Simulation summary

Q: What does PBE give for InGaAl2N4 (P-4m2)?
A: The volume per atom is 12.1 Å³/atom.

Q: What does r²SCAN give for gallium nitride (GaN) ((0001) plane strained biaxially by -1%)?
A: The volume per atom is 11.2 Å³/atom.
When unstrained GaN (P63mc) is measured, the volume is 11.52 Å³/atom (diffraction).

Q: What does PET-OMat-S+D3(BJ) (machine-learned potential) give for titanium fluoride (TiF4) (I4/mmm)?
A: The volume per atom is 12.8 Å³/atom.

Task: estimate the r²SCAN result for GaAl2BN4 (Pm).
Answer: volume per atom 9.5 Å³/atom

Q: What does PBEsol give for Hf3ZrO8 (Amm2)?
A: The volume per atom is 10.9 Å³/atom.

Q: What does MACE-MPA-0 (machine-learned potential) give for strontium nickel arsenide (SrNi2As2) (I4/mmm) ((001) plane strained biaxially by -1.2%)?
A: The volume per atom is 17.9 Å³/atom.

Q: What does MACE-MPA-0 (machine-learned potential) give for MgPb2Se2Te (Imm2) (-0.75% biaxial strain in the (010) plane)?
A: The volume per atom is 28.7 Å³/atom.

Q: What does r²SCAN give for Ni?
A: The volume per atom is 10.5 Å³/atom.
When it is measured, the volume is 10.94 Å³/atom (diffraction).

Task: estimate the LDA result for lanthanum indium oxide (LaInO3) (P3m1).
Answer: volume per atom 13.8 Å³/atom
Experimentally, LaInO3 (Pnma) has a volume of 13.97 Å³/atom (295 K, diffraction).

Task: estimate the PET-OMAD-S (machine-learned potential) result for yttrium scandium gallium nitride (YScGaN3) (I4mm).
Answer: volume per atom 12.0 Å³/atom

Q: What does rigid-ion Morse (force field) give for cobalt zinc oxide (CoZn3O4) (Pm)?
A: The volume per atom is 11.7 Å³/atom.

Task: estimate the r²SCAN result for cerium hafnium silicide (CeHf3Si4) (Pm) (+1% uniaxial deformation along [100]).
Answer: volume per atom 18.4 Å³/atom